double perovskite Ca$_2$CrWO$_6$
functional: hybrid DFT (HSE06)
volume: 11.3 Å³/atom

AlSe in R$\bar{3}$m, #166
functional: vdW-DF3-opt2
volume: 25.0 Å³/atom

Mn in I$\bar{4}$3m, #217
functional: DFT (r2SCAN)
volume: 14.3 Å³/atom
experimental value: volume 12.21 Å³/atom (298 K, diffraction)

Sc2PdAl in P4/mmm
functional: DFT (r2SCAN)
volume: 18.6 Å³/atom